{"formula": "orthorhombic IrV", "xc": "PBE+D3", "volume [Å³ per atom]": 13.4, "measured": "volume = 13.67 Å³/atom (diffraction)"}
{"formula": "alpha-Cl6W", "xc": "HSEsol", "volume [Å³ per atom]": 28.4, "measured": "volume = 25.50 Å³/atom (diffraction)"}
{"formula": "monoclinic GeP", "sg": "C2/m", "xc": "r2SCAN0", "volume [Å³ per atom]": 22.9, "measured": "volume = 20.75 Å³/atom (90 K, diffraction)"}
{"formula": "rock-salt CoO", "sg": "Fm-3m", "xc": "r²SCAN", "volume [Å³ per atom]": 9.5, "measured": "volume = 9.71 Å³/atom (diffraction)"}
{"formula": "PbCl2-type Cl2Sn", "xc": "GGA-PBEsol", "volume [Å³ per atom]": 25.6, "measured": "volume = 26.49 Å³/atom (diffraction)"}
{"formula": "BrFeO5Te2", "sg": "P21/c", "xc": "RPBE", "remark": "it relaxed far from the starting structure", "volume [Å³ per atom]": 26.7, "measured": "volume = 16.67 Å³/atom (291 K, diffraction)"}
{"formula": "beta-BFe", "sg": "Pnma", "xc": "DFT-LDA", "volume [Å³ per atom]": 7.5, "measured": "volume = 8.23 Å³/atom (300 K, diffraction)"}
{"formula": "α-Fe2O3", "xc": "revPBE+D3", "volume [Å³ per atom]": 10.0, "measured": "volume = 10.09 Å³/atom (diffraction)"}